r2SCAN meta-GGA gives InAlAs2 (P-6m2) a volume of 25.0 Å³ per atom.
PET-OMat-S (machine-learned potential) gives SrCd2S3 (Cmmm) a volume of 26.8 Å³ per atom.
DFT-LDA gives Y4As2Se3 (P-6m2) a volume of 26.0 Å³ per atom.
PET-OMAD-S (machine-learned potential) predicts that Ga2AlAs3 (P3m1) (-1.6% biaxial strain in the (10-10) plane) has a volume of 22.3 Å³ per atom.
MACE-MPA-0 (machine-learned potential) predicts that SrZnRuO4 (I4mm) has a volume of 13.2 Å³ per atom.
rigid-ion Morse (force field) gives ZrSi3O8 (R3m) (at 0.5 GPa) a volume of 20.4 Å³ per atom.
r2SCAN meta-GGA predicts that Ga2AlInS6 (Cm) has a volume of 20.9 Å³ per atom.
r²SCAN+rVV10 gives WMoSe4 (P-6m2) a volume of 20.7 Å³ per atom.
r2SCAN meta-GGA predicts that Nb4As3P (P1) (P1 order with 50% unlike pairs) has a volume of 17.2 Å³ per atom.
r2SCAN meta-GGA predicts that Pd3Cu3Sn2 (R-3m) (at 4 GPa) has a volume of 14.7 Å³ per atom.
PBE+D3(BJ) gives InGa3Se4 (Cm) (+0.75% uniaxial strain along [100]) a volume of 25.9 Å³ per atom.
As measured, Cr (Im-3m) has a volume of 11.99 Å³/atom (diffraction). DFT (PBEsol) gives α-Cr a volume of 11.2 Å³ per atom.
rev-vdW-DF2 gives CdCrO2 (P4/mmm) (remark: not the ground state) a volume of 12.1 Å³ per atom.
vdW-DF-C09 predicts that CaFeCO2 (P4/mmm) has a volume of 10.9 Å³ per atom.
Experimentally, SiC (R3m) has a volume of 10.36 Å³/atom (diffraction). DFT (PBEsol) predicts that SiC (R-3m) has a volume of 10.9 Å³ per atom.
As measured, CuAlS2 (I-42d) has a volume of 18.38 Å³/atom (diffraction). DFT (PBE) predicts that chalcopyrite CuAlS2 (I-42d) has a volume of 18.8 Å³ per atom.
PET-MAD-S 1.6 (machine-learned potential) gives Zn2TeSe (P-4m2) a volume of 25.5 Å³ per atom.
PBE+D3(BJ) predicts that InGaZnO4 (R3m) (-1.5% biaxial strain in the (0001) plane) has a volume of 11.9 Å³ per atom.
DFT (PBEsol) predicts that CuAu-ordered InGaSb2 (P-4m2) has a volume of 31.5 Å³ per atom.
DFT (PBEsol) gives Zr3Al3C5 (P63/mmc) a volume of 12.0 Å³ per atom.
Experimentally, unstrained Ag2CO3 (P21/m) has a volume of 12.57 Å³/atom (diffraction). WC predicts that Ag2CO3 (P21/m) (-0.8% uniaxial strain along [010]) has a volume of 12.1 Å³ per atom.
DFT-LDA gives Cd5ZnO6 (P-3m1) a volume of 12.1 Å³ per atom.
WC gives ZrOTe (F-43m) a volume of 21.0 Å³ per atom.
PET-OMat-S (machine-learned potential) gives In3Ga5N8 (Pm) a volume of 13.3 Å³ per atom.
PBE+D3(BJ) predicts that ReMo3Se8 (Imm2) has a volume of 19.6 Å³ per atom.
DFT (PBEsol) predicts that HgSiN2 (R3m) has a volume of 12.4 Å³ per atom.
When unstrained PbO (P4/nmm) is measured, the volume is 19.63 Å³/atom (78 K, diffraction). r²SCAN+rVV10 predicts that PbO (Pmn21) (+0.75% biaxial strain in the (010) plane) has a volume of 18.9 Å³ per atom.
When unstrained TiFe2 (P63/mmc) is measured, the volume is 12.89 Å³/atom (diffraction). MACE-MPA-0 (machine-learned potential) predicts that C14 Laves phase TiFe2 (P63/mmc) (+1% biaxial strain in the (11-20) plane) has a volume of 13.1 Å³ per atom.
DFT (PBEsol) predicts that HfVO4 (Pmmn) (at 8 GPa) has a volume of 9.6 Å³ per atom.
Experiment gives unstrained SrF2 (Fm-3m) a volume of 16.26 Å³/atom (diffraction). PBE+D3(BJ) gives cubic SrF2 (+0.8% biaxial strain in the (110) plane) a volume of 16.4 Å³ per atom.
Measurements on NaCl (Fm-3m) at ambient pressure find a volume of 22.19 Å³/atom (diffraction). DFT (PBE) predicts that rock-salt NaCl (Fm-3m) (at 3 GPa) has a volume of 20.8 Å³ per atom.
PET-OMat-S (machine-learned potential) gives PtNiSi2 (Pmc21) (-1.6% biaxial strain in the (100) plane) a volume of 13.6 Å³ per atom.